DFT results

[PET-OMAD-S+D3(BJ) (machine-learned potential)] beta-tetraphosphorus pentasulfide, uniaxial strain ∥ [001]: +0.75%: mean atomic volume = 19.7 Å3/atom [measured: unstrained P4S5 (P21/m): volume = 23.20 Å³/atom (diffraction)]
[PET-OMat-S+D3(BJ) (machine-learned potential)] MoSSe (P-6m2, no. 187): mean atomic volume = 18.5 Å3/atom
[MACE-MPA-0+D3(BJ) (machine-learned potential)] Hf4SSe7 (Cm, no. 8): mean atomic volume = 23.6 Å3/atom
[DFT-PBEsol] BaPb2S3 (P-3m1, no. 164): mean atomic volume = 27.8 Å3/atom
[PET-OMat-S (machine-learned potential)] Co3PtSi4 (R3): mean atomic volume = 11.8 Å3/atom
[PBE+D3(BJ)] Zr2I3Br3 (Pm, no. 6), pressurized to 0.5 GPa: mean atomic volume = 32.5 Å3/atom
[DFT-PBEsol] W2Cr (P-3m1, no. 164): mean atomic volume = 14.7 Å3/atom
[DFT-PBE] ZrSn2GeSi2N8 (Pm, no. 6), uniaxial strain ∥ [001]: -1.5%: mean atomic volume = 14.1 Å3/atom
[DFT-PBE] Ti3SiO8 (C2/m, no. 12), (001) plane strained biaxially by -0.8%: mean atomic volume = 9.9 Å3/atom
[vdW-DF-cx] SrAl2Se4 (Cccm, no. 66): mean atomic volume = 26.7 Å3/atom
[DFT-PBE] InBAsSb (R3m): mean atomic volume = 23.8 Å3/atom
[DFT-PBEsol] Pb3Nb2SnO9 (P4mm, no. 99): mean atomic volume = 14.4 Å3/atom
[DFT-r2SCAN] lanthanum tantalate (LaTaO4) (Cmmm, no. 65): mean atomic volume = 14.8 Å3/atom [measured: LaTaO4 (Cmc21): volume = 13.63 Å³/atom (diffraction)]
[r2SCAN+D3(BJ)] As2I2F11 (C2, no. 5): mean atomic volume = 15.9 Å3/atom
[DFT-PBEsol] Zn2SeTe (R3m, no. 160): mean atomic volume = 25.1 Å3/atom
[RPBE] IrAl2 (P4/mmm, no. 123), uniaxial strain ∥ [110]: +1%: mean atomic volume = 17.6 Å3/atom
[DFT-PBEsol] C15 LuAl2: mean atomic volume = 18.9 Å3/atom
[EAM (force field)] L12 MgAg3, (001) plane strained biaxially by +0.5%: mean atomic volume = 18.2 Å3/atom [measured: unstrained MgAg3 (Pm-3m): volume = 17.34 Å³/atom (diffraction)]
[MACE-MPA-0 (machine-learned potential)] GeSiO4 (C2221, no. 20), (010) plane strained biaxially by -0.5%: mean atomic volume = 15.5 Å3/atom
[GFN1-xTB (tight binding)] Ga4P3As (Pmm2, no. 25): mean atomic volume = 22.8 Å3/atom
[DFT-PBE] BaNi2P2 (I4/mmm), +2% biaxial strain in the (001) plane: mean atomic volume = 19.0 Å3/atom
[DFT-PBEsol] barium manganese arsenide (BaMn2As2) (I4/mmm, no. 139), (001) plane strained biaxially by +1%: mean atomic volume = 21.2 Å3/atom
[MACE-MPA-0 (machine-learned potential)] In2FeAlO6 (C2/m, no. 12): mean atomic volume = 11.5 Å3/atom
[DFT-PBE] BST50 (BaSrTi2O6) (Pm, no. 6), (001) plane strained biaxially by +1.2%: mean atomic volume = 13.0 Å3/atom